Simulation summary

Ti₂N₂FBr, neutral Ti vacancy defect (Vac_{Ti}) (4-fold site) in a sheet, 24-atom cell by DFT-PBEsol -> height between the outermost atoms 5.257 Å, mean outward shift of the defect site's first shell of neighbours 0.090 Å, largest shift of a host atom 0.992 Å
YSc2In2N5 (Immm), (010) surface, 9.3 Å film by SevenNet-0 (machine-learned potential) -> surface energy 0.84 J/m²
AuAg3 (P-6m2) by vdW-DF -> density of states within about 0.4 eV of the Fermi level 0.277 states/eV per atom
SnZrSr₂O₆ (I4/m, #87) by DFT-PBE -> volume 14.0 Å³ per atom
NaSb (P2₁/c, #14), (001) surface plane, 16.4 Å film by DFT (LDA) (remark: doubtful: it includes the strain energy of another functional's geometry) -> surface energy 0.30 J/m²
Ge₂Sb₂Te₅ (Cm, #8), (010) surface plane, 9.2 Å film by DFT-PBE -> work function 4.68 eV [observed: Ge2Sb2Te5 (metastable rock salt, Fm-3m): work function = 5.1 eV (film, (111) face, laser photoemission)]
Ge₂SiC (R3m, #160), (112̄0) surface plane, 3.5 Å film by DFT (LDA) -> theoretical band gap 0.71 eV
MoVN₂ (P6̄m2, #187) by DFT-r2SCAN -> density of states within about 0.2 eV of the Fermi level 0.538 states/eV per atom
MgO (Fm3̄m, #225), (001) surface plane, 8.5 Å film by PW91 (remark: doubtful: it includes the strain energy of another functional's geometry) -> surface energy 0.90 J/m² [observed: surface energy = 1.2 J/m² ((001) face, extrapolated to 0 K, cleavage or contact angle)]
Ag8O3F (P-3m1) by DFT-PBEsol -> density of states within about 0.4 eV of the Fermi level 0.442 states/eV per atom, energy of mixing from Ag2F and Ag2O in the P-3m1 structure -4.041 meV/atom
Si₄CGe₃ (R3m, #160), neutral Si vacancy defect (Vac_{Si}) (site 1 of 4), 32-atom cell by DFT-PBEsol -> density of states within about 0.4 eV of the Fermi level 0.216 states/eV per atom
GeC, neutral Ge vacancy defect (Vac_{Ge}) in a sheet, 32-atom cell by DFT-PBEsol -> work function 4.85 eV
CdPb2Br6, sheet by SCAN (remark: doubtful: it includes the strain energy of another functional's geometry) -> energy of mixing from PbBr2 and CdBr2 as such sheets 5.309 meV/atom
Ag, (0001)-oriented film, about 14 Å thick, with Ni for the outermost Ag by DFT (LDA) (remark: doubtful) -> net magnetic moment 0.20 μB per atom
Ga₂InScO₆ (P3̄m1, #164), (101̄0) surface plane, 11.5 Å film by DFT-PBE -> theoretical smallest direct gap 2.005 eV
β-PbF₂, (111) surface plane, 10.2 Å film by optB88-vdW (remark: doubtful: the cell isn't fully relaxed) -> surface energy 0.38 J/m²